DFT results

Q: What does GGA-PBE give for famatinite-type Cu3AsSe4?
A: The a is 5.638 Å, the c-axis length is 11.19 Å, the volumetric mass density is 5.427 g cm⁻³ and the mean nearest-neighbor separation is 2.421 Å.
Measurements on it find a = 5.57, c = 10.957 Å (298 K) and a density of 5.61 g/cm³.

Task: estimate the PET-MAD-S 1.6 (machine-learned potential) result for GaInPSb (R3m) (under uniaxial strain of -1.6% in the [0001] direction).
Answer: strain energy per atom 2.183 meV/atom and uniaxial stress (+ tensile, − compressive) -1.626 GPa

Task: estimate the SevenNet-0 (machine-learned potential) result for K2SnGeO4 (C2).
Answer: formation enthalpy -1.6 eV/atom

Q: What does GGA-PBE give for NaCa2Sb3O10 (P4/mmm)?
A: The atomic volume is 14 A^3/atom.

Q: What does PET-MAD-S 1.6 (machine-learned potential) give for SnGe3Se8 (P-4)?
A: The formation enthalpy is -0.3 eV/atom.

Task: estimate the GGA-PBE result for LaNbO4 (Cmmm) (remark: doubtful: it includes the strain energy of another functional's geometry).
Answer: formation enthalpy -2.8 eV/atom

Q: What does GGA-PBE give for Be15Nb6Mn8 (Fm-3m)?
A: The atomic volume is 11 A^3/atom.

Task: estimate the WC result for B2 TiPt (Pm-3m).
Answer: DOS near EF (about ±0.2 eV) 1.381 states/eV per atom and ⟨vF⟩ 4.002 10⁵ m/s

Q: What does MACE-MPA-0 (machine-learned potential) give for Ge2Si3 (Imm2)?
A: The atomic volume is 21 A^3/atom.

Q: What does DFT-LDA give for CdSrCuO3 (Imm2)?
A: The volumetric mass density is 6.831 g cm⁻³, the mean nearest-neighbor separation is 2.039 Å, the a is 3.281 Å, the lattice parameter b is 3.821 Å, the c-axis length is 12.08 Å and the ⟨d⟩ from the Cd site to its 7 NNs is 2.446 Å.

Q: What does SevenNet-l3i5 (machine-learned potential) give for BaSrRu2O6 (P4/mmm)?
A: The G_VRH is 62.04 GPa, the VRH Young's modulus is 164.9 GPa, the elastic stiffness c11 is 245.8 GPa, the elastic stiffness c12 is 122.9 GPa, the elastic stiffness c13 is 120.7 GPa and the elastic stiffness c33 is 231.1 GPa.

Q: What does SevenNet-l3i5 (machine-learned potential) give for GaAlP2 (P-4m2)?
A: The atomic volume is 21 A^3/atom.

Q: What does SevenNet-0 (machine-learned potential) give for LaHgGa (P-6m2) (remark: without LO-TO splitting)?
A: The highest-frequency Γ mode without LO–TO splitting is 137 cm^-1.

Task: estimate the GGA-PBEsol result for fcc Al.
Answer: elastic stiffness c44 38.81 GPa
As measured, it has a C44 of 28.5 GPa (single crystal, 293 K, ultrasonic).

Q: What does GGA-PBE give for defect chalcopyrite CdGa2Se4 (remark: without LO-TO splitting)?
A: The highest-frequency Γ mode without LO–TO splitting is 239 cm^-1.
Measurements on it find a highest zone-centre phonon of 257 cm⁻¹ (single crystal, room-temperature Raman).

Task: estimate the GGA-PBE result for In3GaS6 (R3) ([11-20] axis strained by +1.5%, remaining dimensions unchanged) (remark: doubtful: the gap is so narrow that the bands may be crossed or inverted).
Answer: theoretical direct band gap 0.272 eV